DFT results

## RuCo2Ni2Si10 (R3m)
SCAN results
density of states within about 0.4 eV of the Fermi level: 0.261 states/eV per atom

## Zr2WMoN4 (Cm), +1% biaxial strain in the (001) plane
r2SCAN meta-GGA results
volume: 11.3 Å³/atom

## HZO (P-4m2), under biaxial strain of +2.4% in the (001) plane, other dimensions fixed
DFT (PBEsol) results
remark: without LO-TO splitting
highest zone-center phonon: 625 cm-1

## germanium nitride (P31c)
mBJ results
calculated band gap: 3.69 eV

## Ga2BAs3 (P3m1), biaxially strained by +2% in the (0001) plane
MACE-MPA-0 (machine-learned potential) results
lowest optical phonon at the zone centre (negative if imaginary): 58.79 cm⁻¹

## HfTi2SiO8 (C2/m), +2% biaxial strain in the (001) plane
DFT (PBE) results
remark: doubtful
electron effective mass: 1.31 m_e

## Mg2Co3Ni3C2 (P4mm)
DFT (PBEsol) results
remark: doubtful: it includes the strain energy of another functional's geometry
formation energy: -0.12 eV/atom

## lithium orthovanadate (Pmn2_1)
PBE+U results
volume: 11.0 Å³/atom
experiment: volume 10.65 Å³/atom (diffraction)

## MoFeIn (I4mm)
RPBE results
formation energy: 0.23 eV/atom

## NaCuAs (P63/mmc)
DFT (PBE) results
volume: 21.2 Å³/atom

## Hf4ZrSe10, two-dimensional crystal
DFT (PBEsol) results
hole mass (harmonic mean over directions): 0.163 m_e

## CsLiSnN2 (P-4m2), biaxially strained by -0.5% in the (001) plane
DFT (PBEsol) results
strain normal to the (001) plane: 0.316 %